Ag₂CrF₈ (P2₁/c), (100) surface plane by DFT-r2SCAN => non-dissociative H₂ adsorption energy with the r2SCAN functional -0.06 eV
Y3ReB7 (Cmcm) by DFT-r2SCAN => rigidity modulus 147 GPa, Young's modulus (Y) 345 GPa
Sr6YAl(BO3)6 (R-3), (3-2-12) surface by DFT-r2SCAN (remark: about 2.4 eV less on a face of like energy) => EA (semi-local DFT) 0.69 eV, ionisation potential from a semi-local functional 6.43 eV
CaZrGeO₅ (P-1), (110) surface plane by DFT-r2SCAN => ionization energy 6.77 eV
MgCoP₄O₁₂ (C2/c) by r2SCAN+U => net magnetization 0.00 μB/atom
Ce₆TaO₁₂ (R-3) by DFT-r2SCAN => density 6.98 g/cm^3, energy above the lowest-energy combination of other phases -16 meV atom⁻¹, atomization energy per atom 7.15 eV/atom, DOS at the Fermi level 0.92 per eV per atom
Ta₅Nb₂W₅ (C2/m), (001) surface plane by the study of adsorption in HSE06+D4 (starting from r2SCAN's structures) (remark: on one of two sides that nearly tie) => ΔE_ads of O (HSE06-D4) -2.31 eV
ZrFe6Ge6 (P6/mmm), (10-10) surface by DFT-r2SCAN => surface energy γ 1.49 J m⁻²
delafossite CuAlO2 (R-3m) by r2SCAN+rVV10 => V/N 9.8 A^3/atom [observed: volume = 10.04 Å³/atom (diffraction)]
TbY₂Pd (Pnma), (031) surface plane by DFT-r2SCAN => work function φ 3.34 eV
HgCd₂O₃ (R-3m), Coᵢ by DFT-r2SCAN (remark: may include the filling of a band) => single-atom cobalt binding energy in the host -1.48 eV
Cu₈Hg₃IrSi₄Te₈Se₈ (C2) by r2SCAN+rVV10 => net magnetization 0.00 μB/atom
DyZnPO (R-3m) by DFT-r2SCAN (remark: no self-trapped carrier was found) => STH binding energy 0.00 eV
P2Te4O13 (P21/c) by r2SCAN+rVV10 => compression modulus 50 GPa
Be₂SnGeAs₄ (I-4), Cr_{Sn} by the study of a defect (r2SCAN, against HSE06's band edges) => formation energy of the defect with the Fermi level at mid-gap, under growth conditions that favour it 1.17 eV, ΔHf of the defect at EF = E_VBM + Eg/2 on its energetically preferred site, in its most favorable growth limit 1.17 eV
KZn₄P₃ (R-3m) by DFT-r2SCAN => density 4.10 g/cm^3, energy above the lowest-energy combination of other phases -8 meV atom⁻¹, atomization energy per atom 2.52 eV/atom
FeGaAl (P4/nmm) by DFT-r2SCAN => compression modulus 122 GPa
Y2GeO5 (C2/c) by DFT-r2SCAN => compression modulus 84 GPa
GdZn₂ (Imma) by DFT-r2SCAN => V/N 20.1 A^3/atom
YVO₄ (yttrium orthovanadate) (I4₁/amd) by r2SCAN+U => theoretical energy gap 3.37 eV [observed: band gap = 3.7 eV (host lattice of activated phosphor)]
MgIrO₄ (P2/c), (110) surface plane by DFT-r2SCAN (remark: on (110), nearest to O) => kinetic barrier to dissociative adsorption of H₂ gas with the r2SCAN meta-GGA 0.515 eV, r²SCAN barrier height ΔE‡ for dissociating adsorbed H₂ 0.72 eV, H₂ dissociation TS energy (r2SCAN) 0.52 eV
Zr₃BeP₂ (Pnma), (301) surface plane by r2SCAN+rVV10 => surface energy γ 2.25 J m⁻²
Sc₃Se₂S (Immm) by DFT-r2SCAN => V/N 19.5 A^3/atom
Y2Pt (Pnma), (001) surface by DFT-r2SCAN => non-dissociative CH₄ adsorption energy with the r2SCAN functional -0.17 eV